monoclinic GeSi2N4 (010) surface (space group P2_1/m, monoclinic), film 4.4 angstroms in thickness by HSE06 => calculated band gap 1.75 eV
orthorhombic Sn2SiGeO8 (space group Cmmm, orthorhombic) by r2SCANh => calculated band gap 3.09 eV
monoclinic Cu2InAlO4 (space group C2/m, monoclinic) by HSE06 => calculated band gap 2.19 eV
Janus SnSSe (space group P3m1), sheet, 3 layers by HSE06 => calculated band gap 1.31 eV [experiment: SnSSe (alloy, P-3m1): band gap = 1.59 eV (nanostructure, diffuse reflectance)]
monoclinic Mo4S5Te2Se (space group Pm, monoclinic) by HSE06@PBE => calculated band gap 0.78 eV
orthorhombic YGa2AlN4 (space group Cmm2, orthorhombic) by HSE06@PBE (remark: doubtful: the step to a band edge, which was taken from another method's bands, may not hold here) => calculated band gap 2.70 eV
HfZrCl8 (space group P2) by r2SCAN => calculated band gap 4.00 eV
orthorhombic Si2CGe (100) surface (space group Pmn2_1, orthorhombic), film 8.5 angstroms in thickness by PBE => calculated band gap 0.36 eV
orthorhombic CsRbSiBrI5 (space group Imm2, orthorhombic) by PBEsol (remark: doubtful: the gap is so narrow that the bands may be crossed or inverted) => calculated band gap 0.09 eV
hexagonal La7Sc (space group P-6m2, hexagonal) by PBEsol => calculated band gap 0.00 eV
cubic wolfram (110) surface (space group Im-3m, cubic), film 6.8 angstroms in thickness by optB88-vdW => calculated band gap 0.00 eV [experiment: bulk W (Im-3m): band gap = 0 eV (a metal, no gap)]
rhombohedral Li3ZnSn (11-20) surface (space group R3m, rhombohedral), film 9.1 angstroms in thickness by PBEsol => calculated band gap 0.00 eV
rhombohedral LaAlO3 (space group R-3c), (11-20) surface, 8.0 Å film by PBEsol => calculated band gap 3.78 eV [experiment: bulk LaAlO3 (R-3c): band gap = 5.6 eV (single crystal, optical measurement)]
trigonal HfPt2S6 (space group P-31m, trigonal), 2D sheet, layer count 2 by HSE06@PBE => calculated band gap 2.23 eV
antifluorite Be2B (space group Fm-3m), (111) surface, 7.9 Å film by PBE => calculated band gap 0.00 eV
wurtzite AlN (space group P63mc), (11-20) surface, 4.7 Å film by PBE+D3 => calculated band gap 2.07 eV [experiment: bulk AlN (wurtzite, P63mc): band gap = 6.1 eV (0 K)]
rhombohedral cadmium silicon diarsenide (11-20) surface (space group R3m, rhombohedral), film 6.2 angstroms in thickness by LDA => calculated band gap 0.00 eV [experiment: bulk CdSiAs2 (chalcopyrite, I-42d): band gap = 1.6 eV (298 K)]
orthorhombic Al3As2Sb (space group Imm2, orthorhombic) by HSE06 => calculated band gap 1.76 eV
cubic Nb6AlGa (space group Pm-3, cubic) by LAK => calculated band gap 0.00 eV
rhombohedral silver chromium disulfide (space group R3m, rhombohedral) by PBEsol => calculated band gap 0.49 eV
beta-platinous iodide (001) surface, film 6.8 angstroms in thickness by HSE06@PBE => calculated band gap 0.85 eV
rhombohedral Ga3AlP2As2 (11-20) surface (space group R3m, rhombohedral), film 3.9 angstroms in thickness by r2SCAN => calculated band gap 2.05 eV
monoclinic cobalt diarsenide (010) surface (space group P2_1/c, monoclinic), film 11.6 angstroms in thickness by PBEsol (remark: doubtful: the gap is so narrow that the bands may be crossed or inverted) => calculated band gap 0.11 eV [experiment: bulk CoAs2 (P21/c): band gap = 0.35 eV (thermal gap, approximate)]
cubic YSn3 (space group Pm-3m, cubic) by r2SCAN+rVV10 => calculated band gap 0.00 eV
trigonal CuZnO2 (space group P3m1, trigonal) by PBEsol => calculated band gap 0.00 eV
trigonal Sn2GeSTe2 (11-20) surface (space group P3m1, trigonal), film 4.2 angstroms in thickness by PBEsol => calculated band gap 0.99 eV
CdZnTe2 (space group R3m), (11-20) surface, 6.8 Å film by HSE06@PBE => calculated band gap 2.25 eV
alpha-lithium aluminium oxide (11-20) surface, film 4.2 angstroms in thickness by HSE06@PBE => calculated band gap 4.13 eV
cubic Cr3Te (110) surface (space group Fm-3m, cubic), film 4.2 angstroms in thickness by LDA => calculated band gap 0.00 eV
rhombohedral Au3SbS3 (space group R3c, rhombohedral) by HSE06@PBE => calculated band gap 1.43 eV
AlBAs2 (space group R3m), (11-20) surface, 9.1 Å film by PBE => calculated band gap 0.38 eV
Hf3ZrSe8 (space group C2/m), sheet, 1 layer by LDA => calculated band gap 0.48 eV